Formula; Symmetry; System; Method; Remark; Result; experiment
Be2ZnCdO4; No. 6; -1% uniaxial strain along [100]; PBEsol; doubtful; harmonic average of the effective mass of holes over crystal directions 0.963 m_0; -
InGaSeTe; No. 8; -1% biaxial strain in the (100) plane; MS2; -; calculated bandgap energy 0.00 eV; -
In2BSbAs2; No. 44; -1.5% biaxial strain in the (001) plane; GLLB-SC; -; calculated minimum direct band gap 0.360 eV; -
Zr4Mo5Fe3; No. 12; -; EAM (force field); -; "GH 86.57 GPa; polycrystalline Young's modulus (Hill) 227.7 GPa"; -
KLiBi2O6; No. 155; -3% uniaxial strain along [1-100], other dimensions held; PBEsol; -; "strain energy per atom -7.705 meV per atom; tension-positive uniaxial stress -4.356 GPa"; -
Al2BiSe4; P4/nnc; -; HSEsol; -; calculated bandgap energy 2.93 eV; -
ZnGeN2; No. 14; -0.75% biaxial strain in the (001) plane; MACE-MPA-0 (machine-learned potential); -; "strain energy per atom 1.194 meV per atom; average in-plane stress (tensile positive) -2.064 GPa"; -
RuCuAl4; No. 65; +1% biaxial strain in the (100) plane; LDA; -; "a 4.362 Å; b 8.401 Å; c 4.508 Å; D_calc 5.479 g/cm^3; mean nearest-neighbour (NN) spacing 2.550 Å; min. Cu–1NN distance 2.533 Å"; -
BaSrO2; No. 166; -4.5% biaxial strain in the (0001) plane; HSEsol; -; calculated minimum direct band gap 3.754 eV; -
CaSO4; F-43m; +1% uniaxial strain along [001]; PBE+D3(BJ); -; mean atomic volume 25.5 Å³/atom; unstrained CaSO4 (Cmcm): volume 12.73 Å³/atom (diffraction)
GaAl2As3; P3m1; -; PBEsol; -; "D_calc 4.220 g/cm^3; mean nearest-neighbour (NN) spacing 2.456 Å; a 4.014 Å; c 9.828 Å; ⟨d⟩ from the As site to its 4 NNs 2.458 Å"; -
zinc-blende ZnS; No. 216; -; Stillinger-Weber (force field); -; "polycrystalline P-wave velocity 5.132 km/s; polycrystalline transverse sound velocity 2.307 km/s; θD^el 286.6 K"; longitudinal speed of sound 5.31 km/s (sphalerite), transverse speed of sound 2.776 km/s (295 K, Voigt-Reuss-Hill average of measured elastic constants), Debye temperature 315 K (cubic, 300 K)
Na2TaNbO6; No. 146; -1.5% biaxial strain in the (0001) plane; AM05; doubtful; harmonic average of the effective mass of holes over crystal directions 2.496 m_0; -
Fe3In; Pm-3m; on the lattice of Pt3In; PW91; -; total magnetic moment per atom 1.94 μB per atom; -
NaCl-type YSe; -; -; r2SCAN; -; "electronic DOS in a window of about ±0.2 eV centered on the Fermi energy 0.495 states/eV per atom; avg. Fermi velocity vF 8.558 10⁵ m/s; GH 35.38 GPa; polycrystalline Young's modulus (Hill) 93.22 GPa; C11 206.0 GPa; C12 24.56 GPa"; -
tetragonal BaTiO3; P4mm; +0.8% biaxial strain in the (100) plane; PBEsol; -; frequency of the lowest Γ-point optical mode (negative values denote imaginary frequencies) -157.6 cm⁻¹; -
GeSi5N8; No. 82; +2% biaxial strain in the (110) plane, other dimensions held; r2SCAN; -; average in-plane stress (tensile positive) 12.03 GPa; -
MnCo; No. 221; -; PBEsol; -; "C12 172.9 GPa; C44 148.0 GPa; maximum local spin moment 2.644 μB; Poisson's ratio from the Hill-averaged bulk and shear moduli 0.282; polycrystalline P-wave velocity 6.699 km/s; polycrystalline transverse sound velocity 3.692 km/s"; -
ZrHfN2; No. 123; -; PW91; doubtful: it includes the strain energy of another functional's geometry; formation energy -1.76 eV per atom; -
MgCu2-type BaPd2; -; -; PBEsol; -; "GH 31.66 GPa; polycrystalline Young's modulus (Hill) 85.04 GPa; C11 118.6 GPa; C12 75.95 GPa; C44 41.25 GPa; Poisson's ratio from the Hill-averaged bulk and shear moduli 0.343"; -
In2Al3P2As3; R3m; -; MACE-MPA-0 (machine-learned potential); -; mean atomic volume 24.4 Å³/atom; -
vacancy-ordered double perovskite Cs2SnCl6; -; -; HSE06@PBE; -; calculated bandgap energy 3.97 eV; optical gap 3.97 eV (cubic vacancy-ordered double perovskite, powder, UV-visible reflectance/absorption)
SnGe3S2Se2; Imm2; -; PBE; -; mean atomic volume 24.1 Å³/atom; -
RuCoNiSi6; No. 107; -; MACE-MPA-0 (machine-learned potential); -; "C44 70.69 GPa; Poisson's ratio from the Hill-averaged bulk and shear moduli 0.396; polycrystalline P-wave velocity 6.597 km/s; polycrystalline transverse sound velocity 2.734 km/s; θD^el 383.8 K"; -